r2SCAN with HSE06 band edges run on hexagonal La2O3 in P-3m1, Co on La's site (remark: less sure for a partly filled d or f shell; r2SCAN misplaces the host's 4f levels; the host's gap may be too narrow; this method missed its lab check) finished: E(-/2-) - E_VBM = 3.86 eV, E_CBM - E(-/2-) = 1.42 eV, E(2-/3-) - E_VBM = 4.82 eV, E_CBM - E(2-/3-) = 0.46 eV
r2SCAN run on Sn in I4_1/amd, #141, β-tin type, [001] shear on (110), remaining stresses relaxed to zero finished: shear modulus G at small strain = 27.3 GPa
r2SCAN run on diamond cubic Si in Fd-3m, #227, Zn–Zn complex (Zn_Si–Zn_Si), total magnetic moment 1 μB for q = -1 and 0 μB for q = -2 (remark: depends on the cell's size; this method missed its lab check) finished: E(-/2-) - E_VBM = 0.47 eV, E_CBM - E(-/2-) = 0.30 eV
RPBE run on Ag-Sn compound Ag3Sn in Pmmn, #59, D0a structure, cell setting with b the shortest and a the longest axis finished: lattice parameter a = 6.180 angstrom, b = 4.938 angstrom, lattice constant c = 5.313 angstrom; vs measured: a = 4.78, b = 5.968, c = 5.184 Å (diffraction, on the paper's own axes)
rev-vdW-DF2 run on H2 adsorbed on Mo(321) precovered with 2.4 acac per nm², 1.67 nm² cell, acac: acetylacetonate (remark: it may split as it lands) finished: net Bader charge of the adsorbate = -0.18 e, work function change upon adsorption, ΔΦ = -0.02 eV, top harmonic vibrational frequency of the adsorbed species = 2501 cm-1
r2SCAN+rVV10//rev-vdW-DF2 run on Al/Cu-terminated θ-CuAl2(101) with adsorbed cyclo[CH2CH2CH2CH2CH2CH2CHCH] (remark: the same calculation in rev-vdW-DF2 missed its lab check) finished: E_ads (negative if bound) = -0.82 eV, formation energy relative to CH4(g) and H2(g) = 6.91 eV
RPBE//rev-vdW-DF2 run on HfNI3(ads) → HfI3(ads) + N(ads) on HfN(100) (Hf/N termination) (remark: further bonds break past the saddle) finished: forward barrier Ea,fwd, referenced to the adsorbed reactant = 3.34 eV
LAK on r2SCAN geometries run on amorphous In-Zn-O with In:Zn = 1:2, In atom (bonded to 6 O; 2.83 Å from the defect) at interstitial H (charge -1; as a hydroxyl; nearest metals Zn at 2.3 Å, Zn at 2.5 Å, In at 2.6 Å, In at 2.6 Å and In at 2.8 Å) (remark: such values missed their lab check, which had only other elements; a learned potential made the glass; it may ionize in a larger cell; metals trap two of the electrons, and in HSE06 such forms are almost never as stable as charge +1; includes a lasting rearrangement of the glass) finished: indium-115 quadrupolar coupling C_Q = -190 MHz
r2SCAN run on zinc blende GaN with Ca on 4.17% of the cation sites and Ge on 4.17% of the cation sites, stress-free, one quasi-random Ga44Ca2Ge2N48 cell (remark: not checked against measurements) finished: lattice parameter a = 4.527 angstrom
rev-vdW-DF2//r2SCAN+rVV10 run on MgO(100) at zero adsorbate coverage, reaction MgCl2* + CH3CN(g) → MgCl2(CH3CN)* at a top Mg atom (originally bonded to 5 O), lateral cell area of 1.41 nm² (remark: not checked against measurements; a state may be metastable) finished: energy of reaction for ligand uptake = -0.33 eV
HSE06 run on Sc-on-Hf substitutional defect near the amorphous HfO2/amorphous InGaZn4O7 heterointerface, a-HfO2 side, 0.7 Å from interface 1, site with 5 O nearest neighbors (remark: one site in one model; this method missed its lab check) finished: Fermi-contact term A_iso for O-17, atom of highest spin density, q = 0 = -42.0 MHz
HISS run on S-on-O substitution near the interface between an amorphous HfO2 overlayer and a MoS2 monolayer, a-HfO2 side, 6.0 Å from interface 1, site with 3 Hf nearest neighbors (remark: one site in one model; shallow levels aren't counted) finished: stable charge q (EF at the ML MoS2 VBM) = 2 e, ground-state defect charge q with εF at the monolayer MoS2 conduction-band minimum = 0.00 e